Computed values

Q: What does revPBE give for HgZnGa4S8 (C2) (at a pressure of 1.5 GPa)?
A: The hole effective mass (harmonic mean over directions) is 0.472 m_e.

Task: estimate the revPBE result for ScVMo2 (P2/m) ((010) biaxial strain, ε = +1.5%).
Answer: average volume per atom 16.8 Å3/atom

Q: What does DFT (PBEsol) give for CaCdZnO3 (P3m1) ((0001) biaxial strain, ε = -3%)?
A: The ε_⊥ (normal to the (0001) plane) is 3.181 %.

Task: estimate the r2SCAN+D3(BJ) result for In5GaSbBi5 (Pmm2) (remark: doubtful: it includes the strain energy of another functional's geometry).
Answer: formation energy 0.02 eV per atom

Q: What does LDA+U give for MoNbTi2O8 (C2/m) (at 2 GPa)?
A: The density of states N(E) averaged over approximately E_F ± 0.4 eV is 0.228 states/eV per atom, the spin polarization near E_F is 19.18 % and the maximum local spin moment is 1.846 μ_B.

Q: What does DFT-LDA give for YGaAl2N4 (Pm)?
A: The m_e* is 0.27 m_e.

Q: What does HSE06@PBE give for MgTe (P63/mmc) (at 2 GPa)?
A: The theoretical band gap E_g is 1.33 eV.
When MgTe (F-43m) at ambient pressure is measured, the band gap is 3.6 eV.

Task: estimate the SevenNet-0 (machine-learned potential) result for ordered CdSe0.5Te0.5 (Pmn2_1).
Answer: average volume per atom 33.1 Å3/atom

Q: What does PET-MAD-S 1.6 (machine-learned potential) give for ordered Zr0.5Ti0.5N (P4/mmm) (+3% [001] uniaxial strain, lateral dimensions fixed)?
A: The ΔE vs. the undeformed cell is 14.16 meV atom⁻¹ and the tension-positive uniaxial stress is 13.27 GPa.

Task: estimate the DFT (PBE) result for Ca2Hg3Si (R-3m) (remark: doubtful: the k-mesh, or the interpolation on it, may be too coarse).
Answer: density of states N(E) averaged over approximately E_F ± 0.2 eV 0.508 states/eV per atom

Task: estimate the DFT-LDA result for LiGaSSe (P3m1) (+2% biaxial strain in the (0001) plane, other dimensions held).
Answer: density of states N(E) averaged over approximately E_F ± 0.2 eV 0.192 states/eV per atom, ΔE vs. the undeformed cell 4.085 meV atom⁻¹ and average in-plane normal stress (+ tensile, − compressive) 1.559 GPa

Task: estimate the DFT (PBE) result for Ti3CN2 (Immm) ((001) biaxial strain, ε = -2.4%).
Answer: maximum first-shell bond length around titanium 2.151 angstrom and ε_⊥ (normal to the (001) plane) 1.370 %